Calculations on tetragonal GeO$_2$ (+0.8% uniaxial strain along [001]) with evGW@r²SCAN yield a theoretical band gap of 4.75 eV. Measurements on unstrained GeO2 (rutile, P42/mnm) find a band gap of 4.6 eV (single crystal, spectroscopic ellipsometry).

With r²SCAN, we obtain for L12 AlCu$_3$ a theoretical band gap of 0.00 eV.